{"formula": "anti-La2O3-type Mg3N2", "observed": "Mg3N2 (Ia-3): band gap = 2.8 eV", "xc": "r²SCANh", "calculated band gap [eV]": 3.01}
{"formula": "Cr2TaO6 (chromium tantalum oxide)", "sg": "Pbcn", "xc": "r²SCAN+U+rVV10", "volume [Å³/atom]": 10.2}
{"formula": "TaPt2 intermetallic", "sg": "Cmcm", "xc": "DFT (PBE)", "shear modulus [GPa]": 78, "Young's modulus [GPa]": 213}
{"formula": "vacancy-ordered double perovskite Br6PtRb2", "xc": "hybrid DFT (HSE06)", "calculated least direct gap [eV]": 2.11, "calculated band gap with spin-orbit coupling [eV]": 2.04}
{"formula": "CsPtTl intermetallic", "sg": "Pnma", "xc": "DFT (r2SCAN)", "density [g/cm³]": 9.80, "cohesive energy [eV/atom]": 2.97, "states at Fermi level [per eV per atom]": 0.259}
{"formula": "CsNO3", "sg": "Pmmn", "observed": "CsNO3 (P31): formation enthalpy = -118.11 kcal/mol (298 K)", "xc": "DFT (r2SCAN)", "energy of formation [eV/atom]": -1.07}
{"formula": "K2TiS3 (potassium titanium sulfide)", "sg": "Cmcm", "xc": "DFT (r2SCAN)", "density [g/cm³]": 2.31, "cohesive energy [eV/atom]": 4.14}
{"formula": "TaVGeC", "sg": "P-6m2", "xc": "DFT (r2SCAN)", "energy of formation [eV/atom]": -0.51}
{"formula": "beta′-MoO3", "xc": "DD-r²SCANH with spin-orbit coupling", "excess of the least direct gap over the band gap by DD-r2SCANH [eV]": 0.00}
{"formula": "O4RhSb", "sg": "I4_1md", "xc": "DFT (r2SCAN)", "volume [Å³/atom]": 11.2}
{"formula": "Mn2PoTe", "sg": "P-6m2", "xc": "a study of an altermagnet's splitting in HSE06 (with r²SCAN+rVV10's k-mesh correction)", "remark": "from a coarse k-mesh", "mean altermagnetic splitting in HSE06 [eV]": 0.250}
{"formula": "PtRhO4", "sg": "I41md", "xc": "DFT (r2SCAN)", "remark": "the magnetic order is undecided", "largest atomic moment [μB]": 0.33, "magnetisation [T]": 0.16, "size of the spin polarisation at Fermi level [%]": 33, "lead of parallel spins over the best other order [meV per magnetic atom]": 2}
{"formula": "Y3Tl5", "sg": "Cmcm", "xc": "DFT (r2SCAN)", "energy of formation [eV/atom]": -0.42}
{"formula": "cubic Li2S", "xc": "DFT (r2SCAN)", "shear modulus [GPa]": 35.3, "Young's modulus [GPa]": 83}
{"formula": "CsCaCl3 (cesium calcium chloride)", "sg": "R-3c", "xc": "GW (G₀W₀@r²SCAN)", "calculated band gap [eV]": 8.59}
{"formula": "BaWO4 (barium tungsten oxide)", "sg": "Cmc2_1", "xc": "DFT (r2SCAN)", "volume [Å³/atom]": 14.4}